First-principles data

[Tersoff (force field)] hexagonal-diamond Ge, biaxially strained by +2.4% in the (101̄0) plane: energy difference ΔE with respect to the unstrained lattice = 13.48 meV/atom, mean biaxial stress (tension positive) = 3.833 GPa
[rev-vdW-DF2] SrSnO₂ (P2₁/m, No. 11) (remark: doubtful): lattice constant b = 4.430 angstrom, unit-cell parameter c = 7.032 angstrom
[rVV10] Sr₂SiN₂Cl₂ (C2/m, No. 12): directionally averaged hole effective mass (harmonic mean) = 1.971 m₀
[MACE-MPA-0 (machine-learned potential)] MgCuO2 (Amm2): E_form = -1.69 eV atom⁻¹
[RPBE] La₂Co₃Cu₃ (Pmmm, No. 47), biaxially strained by -2.4% in the (001) plane (remark: doubtful): electronic density of states near the Fermi level (within about 0.2 eV) = 0.531 states/eV per atom
[PBE] trigonal LiNbO₃: static relative permittivity = 36.8 [measured: static permittivity 28 (single crystal, along polar axis)]
[WC] TiNbRu4Al2 (P4/mmm), +2% biaxial strain in the (001) plane: volume per atom = 14.4 Å3/atom
[HSE06] AlBN₂ (R3m, No. 160): calculated minimum direct band gap = 5.399 eV
[PBEsol] Fe₂O₃ (R3̄c, No. 167), biaxially strained by +0.5% in the (101̄0) plane: electronic density of states near the Fermi level (within about 0.2 eV) = 0.748 states/eV per atom, spin polarization near EF = -97.74 %, maximum local spin moment = 0.939 μB, energy difference ΔE with respect to the unstrained lattice = -0.370 meV/atom, mean biaxial stress (tension positive) = 0.465 GPa [measured: unstrained Fe2O3 (α, corundum, R-3c): ordered moment 5 μB (for Fe)]
[PBE+D3(BJ)] TaMoS₂Se₂ (P3m1, No. 156): E_form = -0.88 eV atom⁻¹
[HSE06@PBE] Sb₂Te₃, two-dimensional structure, +1% in-plane uniaxial strain perpendicular to the shortest lattice vector: valence band maximum below the vacuum level = 4.95 eV
[LDA] InAgO (P4/mmm, No. 123): bulk modulus K = 98 GPa
[PBEsol] B20 MnSi (P213), -1.5% biaxial strain in the (001) plane: volume per atom = 10.9 Å3/atom [measured: unstrained MnSi (P213): volume 11.82 Å³/atom (diffraction)]
[LDA] AuCu3-type ScIn3 (Pm-3m): electronic density of states near the Fermi level (within about 0.2 eV) = 0.500 states/eV per atom, Hill shear modulus = 31.50 GPa, Young's modulus (Voigt–Reuss–Hill average) = 82.81 GPa, second-order elastic constant C11 = 118.6 GPa, second-order elastic constant C12 = 52.35 GPa, second-order elastic constant C44 = 30.46 GPa
[PBE] Zn₂Sc₂O₅ (P6₃/mmc, No. 194), biaxially strained by -2.25% in the (112̄0) plane: cell length a = 3.333 angstrom, unit-cell parameter c = 22.61 angstrom, crystal density = 4.491 g cm⁻³, average nearest-neighbor distance ⟨dNN⟩ = 1.992 angstrom, shortest Zn–neighbor distance in the first coordination shell = 1.960 angstrom, maximum distance from Zn to its first-shell neighbors = 2.041 angstrom
[optB86b-vdW] La2ScAlO6 (P4/mmm), at 4.5 GPa: calculated bandgap energy = 2.97 eV
[PBEsol] GeS, sheet, +0.5% biaxial strain in its plane: valence band maximum below the vacuum level = 4.67 eV
[PBE] CaSrSn₂O₆ (P4/mmm, No. 123): calculated bandgap energy = 1.50 eV
[PBEsol] L12 AuCu3 (Pm-3m), at 8 GPa: electronic density of states near the Fermi level (within about 0.2 eV) = 0.241 states/eV per atom, direction-averaged Drude plasma frequency = 7.259 eV, ρ0λ averaged over transport directions = 9.543 10⁻¹⁶ Ω m²
[r2SCAN] LuCu₂Li (Fm3̄m, No. 225), in the unit cell of LuCu₂In: electronic density of states near the Fermi level (within about 0.2 eV) = 0.654 states/eV per atom, mean magnitude of the group velocity on the Fermi surface = 5.763 10⁵ m/s
[HSE06] HfGeSi₂O₈ (I4̄m2, No. 119): calculated minimum direct band gap = 2.861 eV
[LDA] Fe₂PtNi (Pmmm, No. 47), biaxially strained by +1.6% in the (010) plane: electronic density of states near the Fermi level (within about 0.2 eV) = 0.751 states/eV per atom, mean magnitude of the group velocity on the Fermi surface = 3.383 10⁵ m/s, spin polarization near EF = -34.02 %, maximum local spin moment = 2.590 μB
[PBEsol] MgCd₂ (C2/m, No. 12), biaxially strained by +2% in the (001) plane: electronic density of states near the Fermi level (within about 0.2 eV) = 0.299 states/eV per atom, energy difference ΔE with respect to the unstrained lattice = 3.645 meV/atom, mean biaxial stress (tension positive) = 1.560 GPa
[r2SCAN] ThPt₃ (Pm3̄m, No. 221): second-order elastic constant C44 = 40.33 GPa, VRH Poisson's ratio = 0.389, polycrystalline longitudinal elastic wave velocity vl = 3.708 km/s, polycrystalline transverse sound velocity = 1.583 km/s, elastic-constant Debye temperature TD = 200.5 K
[PBEsol] GaAlBN₃ (P3m1, No. 156), under an applied pressure of 7.5 GPa: cell length a = 2.929 angstrom, unit-cell parameter c = 7.245 angstrom, crystal density = 4.613 g cm⁻³, average nearest-neighbor distance ⟨dNN⟩ = 1.717 angstrom, shortest N–neighbor distance in the first coordination shell = 1.505 angstrom, maximum distance from N to its first-shell neighbors = 1.914 angstrom
[LDA] BiCuSeO (P4/nmm, No. 129), under an applied pressure of 7.5 GPa (remark: without LO-TO splitting): maximum zone-center phonon frequency (no LO-TO splitting) = 461 cm-1
[PET-MAD-S 1.6 (machine-learned potential)] Pt₃IrGe₂Si₂ (Pm, No. 6), biaxially strained by +3% in the (010) plane: energy difference ΔE with respect to the unstrained lattice = 17.46 meV/atom, mean biaxial stress (tension positive) = 5.739 GPa
[Stillinger-Weber (force field)] HgZnSe₂ (P6₃mc, No. 186): Hill shear modulus = 22.43 GPa, Young's modulus (Voigt–Reuss–Hill average) = 59.70 GPa, second-order elastic constant C11 = 100.2 GPa, second-order elastic constant C12 = 47.42 GPa, second-order elastic constant C13 = 38.58 GPa, second-order elastic constant C33 = 84.34 GPa
[PBE] AuCuSn₂ (C2/m, No. 12), -2% uniaxial deformation along [001]: volume per atom = 21.4 Å3/atom
[PBE] Cu3Au-type CdPt₃, in the unit cell of MnPt₃: calculated bandgap energy = 0.00 eV
[CHGNet 0.3.0+D3(BJ) (machine-learned potential)] tetragonal BiOI: volume per atom = 24.6 Å3/atom [measured: volume 24.16 Å³/atom (diffraction)]
[r2SCAN] Sn₂CSe₆ (C222, No. 21): volume per atom = 33.8 Å3/atom